DFT results

CaYAlO4 (CALYO) (I4mm); AFQMC on cohesion (with the RPA's size correction); cohesive energy by AFQMC: 6.478 eV per atom; share of the cohesive energy that comes from correlation: 30 %
SnCuTb3S7 (P6_3); DFT-HSE06 (remark: 4f levels left out); calculated band gap: 2.6 eV
Ni3CoSi4 (Pm); DFT-r2SCAN; volume: 12 Å³ per atom
CoGaGe (Pnma), (101) surface, no spin; DFT-r2SCAN; work function: 4.4 eV
(10-2)-oriented C4S2F12 surface (P2_1/c); r²SCAN+D4; surface energy: 0.1 J/m²
(01-12)-oriented NbCuF6 surface (R-3); r²SCAN+rVV10; surface energy: 0.3 J/m²
Ni4Cu3TmO12 (Im-3); DFT-r2SCAN; lowest plasma frequency of any direction: 2.47 eV; highest plasma frequency of any direction: 2.47 eV; plasma frequency along a: 2.47 eV; plasma frequency along b: 2.47 eV; plasma frequency along c: 2.47 eV; root-mean-square Fermi velocity: 3.45 10⁵ m/s
BaRh2Ge2 (I4/mmm); DFT-r2SCAN; volume: 21 Å³ per atom
(001)-oriented Ir3Ge surface (I4/mcm); DFT-r2SCAN; surface energy: 2.4 J/m²
Al3Ag2Ba (P6/mmm), compare: elements; DFT-PBEsol; volume in PBEsol: 20.89 Å³ per atom; formation energy in PBEsol: -0.277 eV per atom
AlPdHf (Amm2); DFT-r2SCAN (remark: the magnetic order is undecided); net moment: 0.1 μB per atom
low-pressure magnesium boron nitride; r²SCANh; volume: 12 Å³ per atom [experiment: volume 12.46 Å³/atom (diffraction)]